Al(OH)3 in P212121
functional: r²SCAN
volume per atom: 6.7 A^3/atom
experimental value: Al(OH)3 (P21/c): volume = 7.64 Å³/atom (diffraction)

PtSe in P42/mmc
functional: r²SCAN
volume per atom: 21.6 A^3/atom

Al2S3 in R-3c
functional: r²SCAN
volume per atom: 17.2 A^3/atom

monoclinic In2Mg3F8 in C2/m, No. 12
functional: r2SCAN+rVV10
volume per atom: 16.2 A^3/atom

Cu2As2O7 in C2/c
functional: r²SCAN
volume per atom: 12.6 A^3/atom
experimental value: volume = 12.40 Å³/atom (293 K, diffraction)

CaC2O2N2 in R3c
functional: r²SCAN
volume per atom: 11.0 A^3/atom

tetragonal GaAgSiSe4 in I-4, No. 82
functional: r2SCAN+rVV10
volume per atom: 24.2 A^3/atom

monoclinic RbLuS2O8 in P2/c, No. 13
functional: r²SCAN
volume per atom: 14.1 A^3/atom

tetragonal NiBiSbO6 in P42nm, No. 102
functional: r2SCAN+U
volume per atom: 11.9 A^3/atom

α-VLi7N4
functional: r²SCAN
volume per atom: 9.1 A^3/atom
experimental value: volume = 9.29 Å³/atom (diffraction)

hexagonal MnCsBr3 in P63/mmc, No. 194
functional: r2SCAN+U+rVV10
volume per atom: 31.9 A^3/atom
experimental value: volume = 32.76 Å³/atom (diffraction)

Ca3LaP3 in P213
functional: r²SCAN
volume per atom: 24.7 A^3/atom

CaAlSiH in P3m1
functional: r²SCAN
volume per atom: 17.4 A^3/atom

triclinic NbLi8O6 in P-1, No. 2
functional: r²SCAN
volume per atom: 8.6 A^3/atom

rhombohedral AgAsS2 in R-3, No. 148
functional: r²SCAN
volume per atom: 22.1 A^3/atom
experimental value: volume = 21.44 Å³/atom (diffraction)

Ag2GaBSe4 in I-4
functional: r²SCAN
volume per atom: 22.0 A^3/atom